| compound | symmetry | case | method | remark | result | lab value |
|---|---|---|---|---|---|---|
| YSc2Ga2N5 | R3m | - | GGA-PBE | - | formation energy -1.01 eV per atom | - |
| Ba3IrMn2O9 | R3m | -4.5% biaxial strain in the (0001) plane, other dimensions held | GGA-PBEsol | - | largest spin moment on one atom 2.107 μB; energy relative to the unstrained cell 55.01 meV/atom; mean in-plane stress, positive in tension -16.69 GPa | - |
| ZnSnN2 | R3m | on the lattice of ZnGeN2 | GGA-PBEsol | - | lowest optical phonon at the zone centre (negative if imaginary) 55.40 cm⁻¹ | - |
| AlB5As6 | P-62m | - | HSE03 | - | calculated smallest direct gap 0.952 eV | - |
| Ga4P3As | Amm2 | +2.25% uniaxial strain along [100] | GFN1-xTB (tight binding) | - | volume 23.1 Å³ per atom | - |
| Co3NiSi8 | R-3m | -1% uniaxial strain along [1-100] | GGA-PBE | - | volume 12.9 Å³ per atom | - |
| LiCoF4 | P21/c | +1% uniaxial strain along [100] | GGA-PBE | not the ground state | lattice constant a 5.560 Å; lattice constant b 4.755 Å; lattice constant c 5.633 Å; density 3.487 g/cm³; mean distance to the nearest neighbour 1.926 Å; shortest distance from Li to its first shell of neighbours 2.018 Å | LiCoF4 (P21/c): a = 5.435, b = 4.653, c = 5.539 Å (170 K, neutron powder diffraction, on the paper's own axes) |
| zinc-blende AlSb | - | - | GGA-PBEsol | - | calculated smallest direct gap 1.456 eV | smallest direct gap = 2.21 eV (298 K) |
| zinc-blende SnC | - | - | GGA-PBEsol | - | volume 15.9 Å³ per atom | - |
| InAl2Sb3 | I-4m2 | - | GGA-PBEsol | - | volume 31.0 Å³ per atom | - |
| Hf5CN4 | R-3m | -1.5% biaxial strain in the (0001) plane | SevenNet-0 (machine-learned potential) | - | volume 11.7 Å³ per atom | - |
| BaTiO3 | C2221 | +1.5% uniaxial strain along [001], other dimensions held | PBEsol0 | - | calculated band gap 4.44 eV | unstrained BaTiO3 (perovskite, P4mm): band gap = 3.3 eV (approximate) |
| rhombohedral LaFeO3 | - | -1.5% biaxial strain in the (0001) plane | GGA-PBE | - | hole mass (harmonic mean over directions) 0.577 m_e; largest spin moment on one atom 3.701 μB; energy relative to the unstrained cell 6.009 meV/atom; mean in-plane stress, positive in tension -5.043 GPa | unstrained LaFeO3 (Pnma): ordered moment = 4 μB (for Fe, 290 K, neutron powder diffraction) |
| ZrTiV2O8 | C222 | - | LDA | - | density of states within about 0.4 eV of the Fermi level 0.425 states/eV per atom; spin polarisation near the Fermi level 86.96 %; largest spin moment on one atom 1.020 μB | - |
| Ca2Ir2O5 | Pbam | on the lattice of Ca2Co2O5 | LDA | - | density of states within about 0.4 eV of the Fermi level 0.438 states/eV per atom | - |
| Pt3NiGeSi3 | Pm | - | revTPSS | doubtful: it includes the strain energy of another functional's geometry | formation energy -0.61 eV per atom | - |
| Mg5ZnSe6 | R3 | - | SevenNet-l3i5 (machine-learned potential) | - | formation energy -1.15 eV per atom | - |
| Ag | C2/m | - | AM05 | - | calculated band gap 0.00 eV | Ag (phase not stated): band gap = 0 eV (a metal, no gap) |
| RhMn3O6 | P21/c | - | PBE+U | - | lattice constant a 5.088 Å; lattice constant b 5.243 Å; lattice constant c 9.497 Å; β of the conventional cell 122.0 ° | - |
| rhombohedral CsGeBr3 | R3m | - | GW (G₀W₀@PBE) | - | calculated smallest direct gap 1.219 eV | - |
| Li2TaNbO6 | R-3 | -1.5% biaxial strain in the (0001) plane | GGA-PBEsol | - | energy relative to the unstrained cell 4.178 meV/atom; mean in-plane stress, positive in tension -3.845 GPa | - |
| Al2AsSb | R3m | - | LDA | without LO-TO splitting | highest zone-center phonon 363 cm⁻¹ | - |
| Ga4AlNAs4 | I-4m2 | - | GFN1-xTB (tight binding) | - | volume 20.9 Å³ per atom | - |
| TiPtPd2Ge2 | P2/m | on the lattice of ZrPtPd2Ge2 | GGA-PBE | - | mean distance to the nearest neighbour 2.658 Å; mean distance from the Ti site to its 11 nearest neighbours 2.857 Å | - |